hexagonal K2MnF6: theory against experiment

Lattice constant a. Calculations give 5.836 Å with PBE+U. Measurements give 5.7 Å (powder, Debye-Scherrer X-ray diffraction), 5.67 Å and 5.719 Å.

Lattice constant c. Calculations give 9.534 Å with PBE+U. Measurements give 9.3 Å (hexagonal, X-ray powder diffraction), 9.33 Å (hexagonal, X-ray diffraction) and 9.24 Å (powder, Debye-Scherrer X-ray diffraction).

Density. Calculations give 3.19 g/cm³ with r2SCAN, 2.91 g/cm³ with PBE, 3.18 g/cm³ with r2SCAN+U and 3.02 g/cm³ with HSE06. Measurements give 2.93 g/cm³ (hexagonal, pycnometry).